revTPSS run on rock-salt chromium nitride (remark: not the ground state) finished: N(E) within ~0.2 eV of EF = 0.876 states/eV per atom, mean Fermi velocity ⟨vF⟩ = 2.264 10⁵ m/s, spin polarisation in the vicinity of the Fermi level = 75.29 %, maximum site-projected spin moment = 2.564 Bohr magnetons [lab value: ordered moment = 2.4 μB (for Cr, in the orthorhombic phase below the Néel point, by neutron diffraction)]
DFT-LDA run on copper aluminum diselenide (CuAlSe₂) [Amm2], (001)-plane biaxial strain: +1% finished: N(E) within ~0.2 eV of EF = 0.211 states/eV per atom, mean Fermi velocity ⟨vF⟩ = 8.278 10⁵ m/s
r2SCAN meta-GGA run on ordered W₀.₅Mo₀.₅N [P3m1], (10-10)-plane biaxial strain: +1% finished: N(E) within ~0.2 eV of EF = 0.659 states/eV per atom
DFT (PBEsol) run on aluminum antimonide (AlSb) [P4/mmm] (remark: doubtful) finished: N(E) within ~0.2 eV of EF = 0.454 states/eV per atom
DFT (PBE) run on Li₂MgSnGe₂ [R3m], (0001)-plane biaxial strain: +1.6% finished: N(E) within ~0.2 eV of EF = 0.174 states/eV per atom, ΔE vs. the undeformed cell = 2.936 meV per atom, mean in-plane stress σ∥ (positive = tensile) = 1.413 GPa
LDA (VWN) run on ordered Hf₀.₈Zr₀.₂C [I4/mmm], (001)-plane biaxial strain: +1.5% finished: N(E) within ~0.2 eV of EF = 0.141 states/eV per atom
DFT-LDA run on copper indium oxide (CuInO₂) [P3m1], (0001)-plane biaxial strain: -0.75% finished: N(E) within ~0.2 eV of EF = 0.417 states/eV per atom, mean Fermi velocity ⟨vF⟩ = 1.954 10⁵ m/s, ΔE vs. the undeformed cell = 0.920 meV per atom, mean in-plane stress σ∥ (positive = tensile) = -1.448 GPa
DFT (PBEsol) run on PtNiCu3 [R3m], +3% biaxial strain in the (0001) plane, other dimensions held finished: N(E) within ~0.2 eV of EF = 0.840 states/eV per atom, spin polarisation in the vicinity of the Fermi level = -47.28 %, maximum site-projected spin moment = 0.463 Bohr magnetons, ΔE vs. the undeformed cell = 30.38 meV per atom, mean in-plane stress σ∥ (positive = tensile) = 12.18 GPa
DFT (PBEsol) run on Hf3V2N5 [R-3m], +2% biaxial strain in the (0001) plane finished: N(E) within ~0.2 eV of EF = 0.524 states/eV per atom, ΔE vs. the undeformed cell = 12.00 meV per atom, mean in-plane stress σ∥ (positive = tensile) = 8.969 GPa
DFT (PBEsol) run on ordered PdGe₀.₂₅Si₀.₇₅ [R3], same cell size and shape as Co₄GeSi₃ finished: N(E) within ~0.2 eV of EF = 0.258 states/eV per atom
r2SCAN+D3(BJ) run on WReS2Te2 [P-6m2] finished: N(E) within ~0.2 eV of EF = 0.298 states/eV per atom
r2SCAN meta-GGA run on InAlNAs [Pmm2] finished: N(E) within ~0.2 eV of EF = 0.219 states/eV per atom, mean Fermi velocity ⟨vF⟩ = 6.645 10⁵ m/s